Computed values

| compound | symmetry | functional | remark | cell volume per atom [Å3/atom] | measured |
|---|---|---|---|---|---|
| Li2Mo2O5(SeO3)2 | Pmn21 | rev-vdW-DF2 | - | 13.1 | - |
| thiospinel zinc thiochromite | - | MS2 | - | 17.8 | volume 17.72 Å³/atom (diffraction) |
| nickelphosphide (trinickel phosphide) | - | AM05 | - | 10.5 | volume 10.98 Å³/atom (diffraction) |
| orthorhombic perovskite neodymium scandium oxide | - | PBE+D3 | - | 12.9 | volume 12.91 Å³/atom (diffraction) |
| C14 HfMn2 | P63/mmc | LAK | - | 17.3 | volume 14.79 Å³/atom (diffraction) |
| RbAuI3 | C2/m | HSE06+D3 | - | 38.3 | volume 40.85 Å³/atom (295 K, diffraction) |
| Cr3Si | Pm-3n | r2SCAN | - | 11.4 | volume 11.81 Å³/atom (diffraction) |
| Ag2VI3O11 | Pbca | RPBE | it relaxed far from the starting structure | 21.7 | - |
| alpha-gallium(III) fluoride | - | r2SCAN+D3 | - | 11.3 | volume 11.77 Å³/atom (293 K, diffraction) |
| ZnAs2 (zinc diarsenide) | P21/c | PBEsol | - | 22.9 | volume 23.29 Å³/atom (diffraction) |
| rock-salt NaF | Fm-3m | revPBE | - | 13.8 | volume 12.49 Å³/atom (341 K, diffraction) |
| monticellite (calcium magnesium orthosilicate) | Pnma | vdW-DF-cx | - | 12.2 | volume 12.20 Å³/atom (diffraction) |
| B2 TiRu | - | vdW-DF2 | - | 15.5 | volume 14.47 Å³/atom (diffraction) |
| Pb7Bi4Se13 | C2/m | SCAN | - | 29.5 | volume 28.43 Å³/atom (100 K, diffraction) |
| EuMnO3 | Pnma | vdW-DF-cx | - | 10.9 | volume 11.67 Å³/atom (diffraction) |
| Sc5Ga3 | P63/mcm | r2SCAN | - | 21.0 | - |
| α-tristrontium phosphate | - | PBE | - | 13.2 | volume 12.76 Å³/atom (diffraction) |
| cubic perovskite caesium calcium chloride | Pm-3m | PBE | - | 32.6 | - |
| siderite (FeCO3) | R-3c | BEEF-vdW | - | 10.2 | volume 9.75 Å³/atom (diffraction) |
| orthorhombic dibarium silicate | Pnma | MS2 | - | 15.9 | volume 15.84 Å³/atom (diffraction) |
| galenobismutite (PbBi2S4) | - | BLYP | it relaxed far from the starting structure | 29.6 | volume 25.19 Å³/atom (diffraction) |
| NiCO3 | R-3c | HSE06+D3 | D3 may have made this false | 8.9 | volume 8.98 Å³/atom (diffraction) |
| Ba3ThSe7 | Imm2 | r2SCAN+rVV10 | - | 31.5 | - |
| beta-Ag2Te | P21/c | r2SCAN+rVV10 | - | 22.5 | volume 22.61 Å³/atom (diffraction) |